Simulation summary

formula	symmetry	case	method	cell volume per atom [Å^3/atom]	observed
BrCu₃I₂	Cm	chemically ordered, Imm2	GGA-PBE	26.5	-
ordered Ga₀.₅Al₀.₅P₀.₇₅As₀.₂₅	Amm2	[010] axis strained uniaxially by -2.4%	PBEsol+D3	20.6	-
PbZrO3	Amm2	-0.8% biaxial strain in the (010) plane	r²SCAN	14.5	unstrained PbZrO3 (Amm2): volume 14.36 Å³/atom (diffraction)
Co₄Ta₂Nb₂Si₇ (cobalt tantalum niobium silicide)	I4/mmm	-	GGA-PBE	13.1	-
ordered Hg₀.₅Zn₀.₅S₀.₅Te₀.₅	P4̄m2	-	PBE+D3(BJ)	27.1	-
ordered NiGe₀.₅Si₀.₅	Pm	-	PET-OMat-S (machine-learned potential)	12.4	-
CNNb₂	P4/mmm	-	PET-OMat-S (machine-learned potential)	11.3	-
ordered Sn₀.₅Ge₀.₅Se	R3̄m	+1.5% biaxial strain parallel to (112̄0)	PET-OMat-S (machine-learned potential)	25.7	-